Computed values

## C, two-dimensional (2D) nanosheet, -0.5% uniaxial strain in its plane, at right angles to a shortest lattice vector
PW91 results
remark: doubtful: the k-mesh, or the interpolation on it, may be too coarse; without LO-TO splitting
highest zone-center phonon frequency: 1614 cm⁻¹

## Pt$_3$PdCo$_3$ (#146)
PET-OMat-S (machine-learned potential) results
remark: without LO-TO splitting
highest zone-center phonon frequency: 200 cm⁻¹

## AlGaTi$_2$ (#47)
PET-OMAD-S (machine-learned potential) results
remark: without LO-TO splitting
highest zone-center phonon frequency: 317 cm⁻¹

## ZrSnO4 (P-4m2)
GGA-PBE results
remark: without LO-TO splitting
highest zone-center phonon frequency: 646 cm⁻¹

## AlNi$_6$Pt (#123)
PET-OMat-S (machine-learned potential) results
remark: without LO-TO splitting
highest zone-center phonon frequency: 322 cm⁻¹

## SnSiO$_4$ (#88)
GGA-PBEsol results
remark: without LO-TO splitting
highest zone-center phonon frequency: 885 cm⁻¹

## Al$_2$CuNi (#123)
revPBE results
remark: without LO-TO splitting
highest zone-center phonon frequency: 336 cm⁻¹

## Be$_4$Se$_3$S (#215), -3% biaxial strain in the (111) plane, other dimensions held
GFN1-xTB (tight binding) results
remark: without LO-TO splitting
highest zone-center phonon frequency: 685 cm⁻¹

## YSc$_4$N$_5$ (#12)
PET-MAD-S 1.6 (machine-learned potential) results
remark: without LO-TO splitting
highest zone-center phonon frequency: 618 cm⁻¹

## Al$_2$LuLaO$_6$ (#155)
MACE-MPA-0 (machine-learned potential) results
remark: without LO-TO splitting
highest zone-center phonon frequency: 739 cm⁻¹

## AuPt (#187), +0.75% biaxial strain in the (0001) plane
PET-OMAD-S (machine-learned potential) results
remark: without LO-TO splitting
highest zone-center phonon frequency: 168 cm⁻¹

## Mg3Sb2 (P-3m1)
GGA-PBEsol results
remark: without LO-TO splitting
highest zone-center phonon frequency: 246 cm⁻¹

## GeSi4C5 (P3m1)
PET-OMat-S (machine-learned potential) results
remark: without LO-TO splitting
highest zone-center phonon frequency: 900 cm⁻¹

## Pd$_5$Ca (#191), +0.8% biaxial strain in the (0001) plane
SevenNet-0 (machine-learned potential) results
remark: without LO-TO splitting
highest zone-center phonon frequency: 242 cm⁻¹

## SnNbSr$_2$O$_6$ (#123)
SevenNet-0 (machine-learned potential) results
remark: without LO-TO splitting
highest zone-center phonon frequency: 617 cm⁻¹

## dolomite-type SrB$_2$SnO$_6$ (#148), +1% biaxial strain in the (0001) plane
GGA-PBE results
remark: without LO-TO splitting
highest zone-center phonon frequency: 1181 cm⁻¹

## Ba1 O3 Y1 (Imma, no. 74)
SevenNet-l3i5 (machine-learned potential) results
remark: without LO-TO splitting
highest zone-center phonon frequency: 618 cm⁻¹

## AlBN$_2$ (#59)
rev-vdW-DF2 results
remark: without LO-TO splitting
highest zone-center phonon frequency: 1227 cm⁻¹

## elpasolite AlNaK$_2$F$_6$, +0.75% biaxial strain in the (111) plane
GGA-PBE results
remark: without LO-TO splitting
highest zone-center phonon frequency: 546 cm⁻¹
observed: unstrained AlNaK2F6 (Fm-3m): highest zone-centre phonon 590 cm⁻¹ (infrared band)

## SiGe (P3m1)
SevenNet-0 (machine-learned potential) results
remark: without LO-TO splitting
highest zone-center phonon frequency: 368 cm⁻¹
observed: Si0.5Ge0.5 (diamond-type random alloy, Fd-3m): highest zone-centre phonon 490 cm⁻¹ (film, 300 K, Raman scattering)

## hexagonal perovskite MgCsCl$_3$, -0.75% uniaxial strain along [0001]
GGA-PBE results
remark: without LO-TO splitting
highest zone-center phonon frequency: 366 cm⁻¹

## tetragonal CaC$_2$
GGA-PBE results
remark: without LO-TO splitting
highest zone-center phonon frequency: 1861 cm⁻¹
observed: highest zone-centre phonon 1858 cm⁻¹ (Raman)

## delafossite RhCuO$_2$ (#166), -1.5% biaxial strain in the (0001) plane
SevenNet-0 (machine-learned potential) results
remark: without LO-TO splitting
highest zone-center phonon frequency: 584 cm⁻¹

## Cr$_4$FeMgO$_8$ (#44)
SevenNet-0 (machine-learned potential) results
remark: doubtful; without LO-TO splitting
highest zone-center phonon frequency: 663 cm⁻¹

## VRuHf$_2$O$_8$ (#35)
MACE-MPA-0 (machine-learned potential) results
remark: without LO-TO splitting
highest zone-center phonon frequency: 695 cm⁻¹

## ZrSiO4 (F-43m)
MACE-MPA-0 (machine-learned potential) results
remark: without LO-TO splitting
highest zone-center phonon frequency: 968 cm⁻¹
observed: ZrSiO4 (zircon, tetragonal, I41/amd): highest zone-centre phonon 1008 cm⁻¹ (Raman spectroscopy)

## Na2CuInP2 (P-4m2)
GGA-PBE results
remark: without LO-TO splitting
highest zone-center phonon frequency: 279 cm⁻¹

## In2GaSe3 (C2/m)
PET-OMat-S+D3(BJ) (machine-learned potential) results
remark: without LO-TO splitting
highest zone-center phonon frequency: 242 cm⁻¹

## B2 LaMg (Pm-3m)
GGA-PBEsol results
remark: without LO-TO splitting
highest zone-center phonon frequency: 204 cm⁻¹

## SnTiN2 (R-3m)
MACE-MPA-0 (machine-learned potential) results
remark: without LO-TO splitting
highest zone-center phonon frequency: 470 cm⁻¹

## α-Y, -1.5% uniaxial strain along [11-20]
DFT-LDA results
remark: without LO-TO splitting
highest zone-center phonon frequency: 149 cm⁻¹

## PdPtSi (#216)
GGA-PBEsol results
remark: without LO-TO splitting
highest zone-center phonon frequency: 341 cm⁻¹